Formula; Space group; Method; Result; lab value
CaZrGeO₅; C2/c; HSE06+D3; "theoretical Eg (direct) 5.77 eV; bandgap calculated with spin–orbit coupling (SOC) 5.77 eV; volumetric mass density 4.52 g/cc; decomposition energy ΔEd (compound minus competing phases) 30 meV per atom"; -
Pb₄CuSe₄I; P3m1; HSEsol; "theoretical Eg (direct) 0.89 eV; volumetric mass density 7.90 g/cc; decomposition energy ΔEd (compound minus competing phases) 26 meV per atom"; -
KZnCrO₄F; C2/c; hybrid DFT (HSE06); theoretical Eg (direct) 3.99 eV; -
Li₂HgGeTe₄; I-42m; hybrid DFT (HSE06); theoretical Eg (direct) 1.21 eV; -
KBaSb; F-43m; hybrid DFT (HSE06); theoretical Eg (direct) 1.95 eV; -
YBiZrO₄Se; R3m; hybrid DFT (HSE06); theoretical Eg (direct) 3.81 eV; -
MgGeN2; I-42d; hybrid DFT (HSE06); theoretical Eg (direct) 4.00 eV; MgGeN2 (Pna21): band gap = 4.28 eV (film, optical transmittance)
InGa₂N₃; Cc; hybrid DFT (HSE06); "theoretical Eg (direct) 1.96 eV; bandgap calculated with spin–orbit coupling (SOC) 1.95 eV"; -